Computed values

* Li2BiNbO6 in R3: r²SCANh calculated band gap 2.88 eV
* Ba2V2O7 in P-1: HSE06 calculated band gap 5.15 eV [measured: band gap 3.09 eV (powder, UV-visible absorption edge)]
* Cu₆GeSi₂S₉ in Cc: r²SCAN calculated band gap 0.90 eV
* Ni₂SnSe₂ in I4/mmm: r²SCAN+rVV10 calculated band gap 0.00 eV
* TeClF₅ (tellurium chloride pentafluoride) in P1: DD-r²SCANH with spin-orbit coupling calculated band gap 7.98 eV
* BeAl₂Si₃₄C₃₆ in Cm: HSE06 calculated band gap 2.98 eV
* MgBe₃(CO₃)₄ in C2: HSE06 calculated band gap 8.05 eV
* Hf₁₅OsO₃₂ in P1: HSE06 calculated band gap 2.67 eV
* rock salt titanium nitride: GGA-PBEsol calculated band gap 0.00 eV [measured: band gap 0 eV (rock-salt (B1), a metal, no gap)]
* Ca₅Ga₆O₁₄ in Cc: HSE06 calculated band gap 3.76 eV
* CsBa8O8 in Cmmm: r²SCAN+rVV10 calculated band gap 0.00 eV
* Na₂BaBi₃TcO₁₃ in P-3: DD-RSH-CAM with spin-orbit coupling calculated band gap 4.00 eV
* ordered NaTa₀.₅Nb₀.₅Te₂ in P-6m2: HSE06 calculated band gap 0.76 eV
* Ba₃PtO₄ in Pmm2: HSEsol calculated band gap 1.29 eV
* W₄Sb(N₂)(N₃)₂₃ in P1: HSE06+D3 calculated band gap 1.30 eV
* YbCl₂ (ytterbium(II) chloride) in P4₂/mnm: HSE06 calculated band gap 3.20 eV
* SiNF in Pca2₁: HSE06 calculated band gap 7.22 eV
* SrCeGd₁₁Cu₃O₂₄ in P1: HSE06 calculated band gap 2.40 eV
* Ac₂Sn₂O₇ in Fd-3m: HSE06 calculated band gap 3.91 eV
* SrBeSi₂S₆ in I4/mcm: HSE06 calculated band gap 4.08 eV
* Na₃AuO₂ in Ibam: HSE06 calculated band gap 2.44 eV
* Ca4MgIr2ICl in I4/mcm: r²SCAN calculated band gap 0.00 eV
* Al7CrO12 in R-3: HSE06 calculated band gap 5.86 eV
* KLa₂GaSe₅ in I4/mcm: HSE06 calculated band gap 1.20 eV
* Ga₁₆Sn₇RuO₄₀ in P1: r²SCANh calculated band gap 1.96 eV
* Ca₂ZnO₃ in Immm: HSE06 calculated band gap 2.68 eV
* Y2Al2C3 in C2/m: HSE06 calculated band gap 0.23 eV
* sinhalite (MgAlBO₄): HSE06 calculated band gap 8.38 eV
* Sr10AgO2(PO4)6 in P-3: r²SCAN calculated band gap 0.37 eV
* Ca₉Cd₂CoZr₁₂O₃₆ in P1: HSE06 calculated band gap 4.91 eV
* PbGe₅₃ in F-43m: r²SCANh calculated band gap 0.72 eV
* LaBi₁₄TcO₈Se₁₆ in P4mm: HSE06 calculated band gap 1.03 eV